First-principles data

| formula | symmetry | case | theory | result | lab value |
|---|---|---|---|---|---|
| NbTiS₄ | No. 187 | - | PBE+D3(BJ) | lowest Γ-point phonon frequency excluding acoustic modes (imaginary reported as negative) 26.51 1/cm | - |
| CaGa2 | P6/mmm | started as P6/mmm | DFT (PBE) | total density of states (TDOS) at EF 0.423 states/eV per atom; average Fermi velocity 7.272 10⁵ m/s | - |
| MnFeNi₆ | No. 225 | - | DFT (PBEsol) | D(E) averaged from about 0.2 eV below to about 0.2 eV above EF 0.791 states/eV per atom; spin polarisation near the Fermi level -28.63 %; largest atomic spin magnetic moment 3.067 μB | - |
| bridgmanite (MgSiO₃) | No. 62 | uniaxial strain ε = +0.75% along [100] | DFT (PBEsol) | average volume per atom 8.2 A^3/atom | unstrained MgSiO3 (Pnma): volume = 8.13 Å³/atom (diffraction) |
| double perovskite Ba₂CoWO₆ | - | biaxial ε∥ = -1.5%, (001) plane | DFT (PBEsol) | D(E) averaged from about 0.2 eV below to about 0.2 eV above EF 0.439 states/eV per atom; spin polarisation near the Fermi level -98.63 %; largest atomic spin magnetic moment 2.583 μB; energy difference ΔE with respect to the unstrained lattice 3.556 meV per atom; average of the two in-plane principal stresses (tension taken as positive) -3.107 GPa | Ba2CoWO6 (Fm-3m): ordered moment = 2 μB (for Co, at 2 K, by neutron diffraction, on a powder) |
| TaOS | No. 31 | - | SCAN | D(E) averaged from about 0.2 eV below to about 0.2 eV above EF 0.453 states/eV per atom | - |
| NaAgTaNbO₆ | No. 146 | - | DFT (PBE) | effective mass of electrons 1.99 m_e | - |
| ordered Al₀.₅Ga₀.₅N | No. 156 | - | DFT (PBE) | hole eff. mass (directional harmonic avg.) 0.664 m_e | - |
| InP | P4/nmm | - | PBE+D3(BJ) | average volume per atom 21.3 A^3/atom | InP (F-43m): volume = 25.41 Å³/atom (diffraction) |
| Hg₄Zn₄S₃Te₅ | No. 156 | - | DFT (PBEsol) | average volume per atom 27.7 A^3/atom | - |
| ordered Si₀.₅Ge₀.₅ | No. 194 | uniaxial strain ε = +2.4% along [112̄0] | DFT (PBEsol) | energy difference ΔE with respect to the unstrained lattice 5.302 meV per atom; uniaxial stress (tension positive) 3.294 GPa | - |
| Nd₂O₂Se | No. 164 | biaxial ε∥ = -1%, (0001) plane | DFT (PBEsol) | spin polarisation near the Fermi level 100 %; largest atomic spin magnetic moment 3.012 μB | - |
| delta-MoN | P63mc | -3.6% biaxial strain in the (0001) plane | DFT (PBE) | average volume per atom 9.6 A^3/atom | unstrained MoN (P63mc): volume = 10.01 Å³/atom (diffraction) |
| LiYPCl | No. 160 | ε_biax = +2.25% in the (0001) plane, all other strains zero | HSE06@PBE | calculated band-gap energy 2.89 eV | - |
| ordered FeGe₀.₅Si₀.₅ | No. 187 | biaxial ε∥ = +3%, (0001) plane | AM05 | calculated band-gap energy 0.00 eV | - |
| FeCoPtNi | No. 47 | biaxial ε∥ = +2.4%, (010) plane | DFT (PBEsol) | average volume per atom 12.1 A^3/atom | - |